First-principles data

According to GFN1-xTB (tight binding), Rh has a volume per atom of 14 Å³ per atom. In experiments on it, the volume is 13.75 Å³/atom (diffraction).
According to PBEsol, PbZrO3 in Pm-3m (on the lattice of PbTiO3) (remark: without LO-TO splitting) has a top zone-centre optical mode of 805 cm-1.
According to PET-OMAD-S (machine-learned potential), SrSnBi2 in I4/mmm has an elastic stiffness coefficient c11 of 52.97 GPa, an elastic stiffness coefficient c12 of 44.59 GPa, an elastic stiffness coefficient c13 of 38.24 GPa, an elastic stiffness coefficient c33 of 57.05 GPa and an elastic stiffness coefficient c44 of -15.92 GPa.
According to r2SCAN, Na3Mn2TaO6 in Fddd has a net magnetization of 0.0 Bohr magnetons per atom.
At the PBE level, LaCoIn2 in Cmcm shows a volume per atom of 23 Å³ per atom.
At the PET-MAD-S 1.6 (machine-learned potential) level, AlB4Sb5 in R3m shows a lowest optical phonon frequency at Γ (imaginary shown as negative) of 48.60 cm-1.
According to r2SCAN, AuSbO2 in P4mm has a theoretical minimum vertical band gap of 0.565 eV.
According to PET-OMat-S (machine-learned potential), Os2B3C in Pmn21 has a volume per atom of 9 Å³ per atom.
According to SevenNet-l3i5 (machine-learned potential), Fe2Re in P63/mmc has an elastic stiffness coefficient c44 of 106.9 GPa, a Poisson's ratio (Voigt–Reuss–Hill average) of 0.293, a polycrystalline longitudinal sound velocity of 5.550 km/s, a transverse elastic wave velocity in the polycrystal of 3.002 km/s and an elastic Debye temperature θ_D of 438.7 K.
According to SevenNet-l3i5 (machine-learned potential), YScGaN3 in P3m1 has an elastic stiffness coefficient c44 of 77.07 GPa, a Poisson's ratio (Voigt–Reuss–Hill average) of 0.324, a polycrystalline longitudinal sound velocity of 7.126 km/s, a transverse elastic wave velocity in the polycrystal of 3.639 km/s and an elastic Debye temperature θ_D of 529.2 K.
According to MS2, ordered Sn0.125Si0.375Ge0.5 in P3m1 ((11-20) in-plane biaxial strain of +1%) (remark: doubtful: the gap is so narrow that the bands may be crossed or inverted) has a theoretical minimum vertical band gap of 0.132 eV.
According to r2SCAN, AgPt3Au2 in C2 (+0.8% biaxial strain in the (001) plane) has a volume per atom of 16 Å³ per atom.